Q: What does r²SCAN give for Bi1 O4 Ta1 [No. 4]?
A: The computed bandgap energy is 2.89 eV.
Experimentally, Bi1 O4 Ta1 (phase not stated) has a band gap of 2.6 eV.

Q: What does HSE06 give for monoclinic Ga2S3 [Cc]?
A: The computed bandgap energy is 2.99 eV.
In the lab, it shows a band gap of 3.2 eV.

Q: What does HSE06 give for As1 K3 [No. 191]?
A: The computed bandgap energy is 0.15 eV.

Q: What does r²SCAN give for As3 C5 U6 [No. 12]?
A: The computed bandgap energy is 0.00 eV.

Task: estimate the r2SCAN+rVV10 result for Bi1 I1 O4 Y4 [No. 123].
Answer: computed bandgap energy 0.00 eV

Q: What does HSE06 give for Se1 Sn1 [No. 156]?
A: The computed bandgap energy is 0.00 eV.
Experimentally, Se1 Sn1 (orthorhombic Pnma layered) has a band gap of 0.94 eV (powder, 300 K, diffuse reflectance).

Q: What does r2SCAN+U give for Mn1 O3 Tc1 [No. 146]?
A: The computed bandgap energy is 0.97 eV.

Q: What does r²SCAN give for Ge1 Na2 O2 Te1 [No. 4]?
A: The computed bandgap energy is 2.14 eV.